Calculated properties

We ran SevenNet-l3i5 (machine-learned potential) on Co$_4$Ni$_2$PdPt$_5$ [P1] and found that its average volume per atom is 13 Å³/atom.
We ran HSE on ZrSiO4 [I41/amd] and found that its average volume per atom is 11 Å³/atom. Experiment gives it a volume of 10.99 Å³/atom (diffraction).
When PdV$_8$ [I4/mmm] is calculated with r²SCAN, the average volume per atom is 13 Å³/atom.
When BaCd [Pm-3m] is calculated with r²SCAN, the average volume per atom is 38 Å³/atom.
We ran GGA-PBEsol on H2MnOCl2 [Pnma] and found that its average volume per atom is 15 Å³/atom. When it is measured, the volume is 16.02 Å³/atom (298 K, diffraction).
We ran WC on Mg2Cd3S5 [I-4m2] and found that its average volume per atom is 24 Å³/atom.
We ran r²SCAN+rVV10 on As$_2$SSc$_6$ [C2/m] and found that its average volume per atom is 20 Å³/atom.
We ran r²SCAN on Nb$_4$O$_{15}$Sr$_5$ [P-3m1] and found that its average volume per atom is 13 Å³/atom. Measurements on Nb4O15Sr5 (P-3c1) find a volume of 13.30 Å³/atom (293 K, diffraction).
When IrO$_4$Sr [C2/c] is calculated with GGA-PBEsol, the average volume per atom is 15 Å³/atom.
We ran GGA-PBEsol on BFeTa [P-62m] and found that its average volume per atom is 11 Å³/atom.
We ran r²SCAN on B$_2$GaMn$_5$ [I4/mcm] and found that its average volume per atom is 11 Å³/atom.
We ran r²SCAN+D3(BJ) on AgAlAu$_2$ [P4/mmm] and found that its average volume per atom is 16 Å³/atom.
We ran SevenNet-l3i5 (machine-learned potential) on O$_2$Pt [Pa-3] and found that its average volume per atom is 10 Å³/atom.
When ordered Ba$_{0.5}$Sr$_{0.5}$ZnSi$_{0.5}$Sn$_{0.5}$ [P3m1] is calculated with r²SCAN, the average volume per atom is 28 Å³/atom.
We ran PET-MAD-S 1.6 (machine-learned potential) on CuYZn [P-62m] and found that its average volume per atom is 19 Å³/atom.
We ran Stillinger-Weber (force field) on ordered Hg$_{0.5}$Zn$_{0.5}$S$_{0.5}$Se$_{0.5}$ [R3m] and found that its average volume per atom is 24 Å³/atom.
We ran PET-OMat-S+D3(BJ) (machine-learned potential) on SSiTe [C2] and found that its average volume per atom is 29 Å³/atom.
We ran SevenNet-0 (machine-learned potential) on MnCu2Ge [Cmcm] and found that its average volume per atom is 13 Å³/atom.
When BaBi$_2$O$_6$ [Fddd] is calculated with GGA-PBEsol, the average volume per atom is 17 Å³/atom.
When Mg$_6$S$_2$SeTe$_3$ [P31m] is calculated with r²SCAN, the average volume per atom is 28 Å³/atom.
We ran r²SCAN on GaO$_2$SbSe [P4mm] and found that its average volume per atom is 16 Å³/atom.
When Fe3Co3Ni2 [Fmmm] is calculated with MACE-MPA-0 (machine-learned potential), the average volume per atom is 11 Å³/atom.
We ran PET-OMAD-S+D3(BJ) (machine-learned potential) on Cs2TlVSe4 [I-42m] and found that its average volume per atom is 32 Å³/atom.
We ran r²SCAN on LaPd$_4$Sn$_2$ [I4/mcm] and found that its average volume per atom is 20 Å³/atom.